We ran WC on AgNi4Sn (F-43m) and found that its cell volume per atom is 13.1 Å³/atom.

We ran rev-vdW-DF2 on Rb3AuI2 (I4/mmm) and found that its cell volume per atom is 47.8 Å³/atom.

When NbV2Si6 (C222) is calculated with HSE06, the cell volume per atom is 13.1 Å³/atom.

We ran PET-OMAD-S (machine-learned potential) on In3AlP3As (R3m) and found that its cell volume per atom is 24.7 Å³/atom.

We ran GFN1-xTB (tight binding) on WSe3 (Im-3) (ε_biax = -3% in the (001) plane) and found that its cell volume per atom is 19.7 Å³/atom.

We ran PET-OMat-S (machine-learned potential) on Hf4AsSnN2 (P-6m2) and found that its cell volume per atom is 16.2 Å³/atom.

We ran r2SCAN on kotulskite (PdTe) (ε_biax = -1.2% in the (10-10) plane) and found that its cell volume per atom is 21.6 Å³/atom. In experiments on unstrained PdTe (P63/mmc), the volume is 21.17 Å³/atom (diffraction).

We ran GFN1-xTB (tight binding) on SnGe6Si (P3m1) (P = 1.5 GPa) and found that its cell volume per atom is 24.4 Å³/atom.

We ran LDA on 3R-AgInO2 and found that its cell volume per atom is 14.3 Å³/atom. Measurements on it find a volume of 14.63 Å³/atom (diffraction).

When Fe2Mn3Ni (C2/m) is calculated with PBEsol (remark: not the ground state; doubtful), the cell volume per atom is 10.3 Å³/atom.

We ran r2SCAN on La6LuScO2 (Fm-3m) (ε_biax = -1% in the (001) plane) and found that its cell volume per atom is 27.0 Å³/atom.

We ran r2SCAN on Ba4Cd (I4/m) and found that its cell volume per atom is 53.8 Å³/atom.

We ran r2SCAN on La5YSc2O12 (P1) and found that its cell volume per atom is 16.1 Å³/atom.

We ran HSE06 on Ti2Ru3In (P4/mmm) and found that its cell volume per atom is 14.9 Å³/atom.

When Ba2Zn4Bi3P (C222) (ε_biax = +3% in the (001) plane) is calculated with r2SCAN, the cell volume per atom is 27.3 Å³/atom.

When TiIr4Al3 (I4/mmm) is calculated with r2SCAN, the cell volume per atom is 13.9 Å³/atom.

When Mg6SnPbNF (F-43m) is calculated with PBEsol, the cell volume per atom is 17.6 Å³/atom.

We ran OFR2 on Sr2PtAuZn2Si4 (C222) and found that its cell volume per atom is 18.5 Å³/atom.

When RbLiH2I4 (I222) is calculated with LDA, the cell volume per atom is 30.4 Å³/atom.

We ran MACE-MPA-0 (machine-learned potential) on Sr2AlNbO6 (Fm-3m) (ε_biax = -0.5% in the (110) plane) and found that its cell volume per atom is 12.1 Å³/atom.

When delafossite CuAlO2 (R-3m) (-2% [0001] uniaxial strain) is calculated with MS-PBEl, the cell volume per atom is 10.0 Å³/atom. Experimentally, unstrained CuAlO2 (R-3m) has a volume of 10.04 Å³/atom (diffraction).

We ran PBEsol on TaNbCo6Al4 (I4/mmm) (ε_biax = -0.75% in the (001) plane) and found that its cell volume per atom is 11.9 Å³/atom.

We ran r2SCAN on LaBiFe2O6 (R32) and found that its cell volume per atom is 12.1 Å³/atom.

We ran PBEsol on Rh3AuAl4 (P4/mmm) and found that its cell volume per atom is 13.8 Å³/atom.